First-principles data

ZrSSe [P3m1]; GFN1-xTB (tight binding) (remark: doubtful: it relaxed to a cell whose proportions differ from the given one's by over 8%); volume per atom: 22 Å3/atom
LiAg2Sn [P42/mmc]; r²SCAN; volume per atom: 18 Å3/atom; vs experiment: LiAg2Sn (Fm-3m): volume 17.90 Å³/atom (293 K, diffraction)
Mg₂Cd₂SSeTe₂ [Pmm2]; PBE; volume per atom: 31 Å3/atom
LaRhIn [P-62m]; PBE; volume per atom: 24 Å3/atom
rhombohedral CoPdSi$_4$ [R$\bar{3}$m]; PBEsol; volume per atom: 14 Å3/atom
cubic tin disulfide [Fd$\bar{3}$m], (001) plane strained biaxially by +1.5%; PET-OMat-S (machine-learned potential); volume per atom: 25 Å3/atom
tetragonal K$_2$La$_2$V$_3$O$_{10}$ [I4/mmm]; CHGNet 0.3.0 (machine-learned potential); volume per atom: 13 Å3/atom
rhombohedral Ge$_2$C$_3$ [R3m], (0001) plane strained biaxially by -2%; GFN1-xTB (tight binding); volume per atom: 11 Å3/atom
trigonal NaBiSeTe [P3m1]; PBEsol; volume per atom: 35 Å3/atom
trigonal As$_4$AlGaN$_3$P$_3$ [P3m1]; LDA; volume per atom: 18 Å3/atom
cubic Al$_3$RhN [Pm$\bar{3}$m]; LDA; volume per atom: 12 Å3/atom
epsilon-FeSi [P213]; PBE; volume per atom: 11 Å3/atom